Computed values

formula, space group, system, method, result, measured
intermetallic Ti2NbAl3, P-3m1, -, PET-OMAD-S (machine-learned potential), V/N 16.1 Å³/atom, -
rubidium lithium iridium fluoride Rb2LiIrF6, Fm-3m, -, TASK, calculated band gap Eg 3.17 eV, -
In4SSb4Zn, R3m, -, HISS, calculated direct band gap 0.600 eV; directionally averaged hole effective mass (harmonic mean) 0.118 m₀, -
Cs3TlF4, R3m, -, r2SCAN, ε(0) 7.8, -
Ga2In2Se3Te3, Cm, -, HSE06+D3(BJ), heat of formation -0.48 eV atom⁻¹, -
CInZr2 MAX phase, -, -, SevenNet-0 (machine-learned potential), heat of formation -0.73 eV atom⁻¹, -
kesterite Cu2S4SnZn, -, -2.4% equibiaxial strain in (001), r2SCAN, "lowest zone-centre optic mode frequency (negative when imaginary) 77.73 cm-1; average κL at room temperature 11.10 W/(m·K); phonon thermal conductivity perpendicular to the c-axis at room temperature 10.71 W/(m·K); κL,c(300 K) 11.87 W/(m·K); average κL at room temperature (isotopically pure) 11.27 W/(m·K)", "unstrained Cu2S4SnZn (I-4): thermal conductivity = 4.72 W/(m K) (300 K), thermal conductivity = 5.1 W/(m K) (single crystal, 295 K, 3-omega method)"
S2Se2SnTi, P3m1, 4 GPa, r2SCAN+rVV10, lowest zone-centre optic mode frequency (negative when imaginary) 24.53 cm-1, -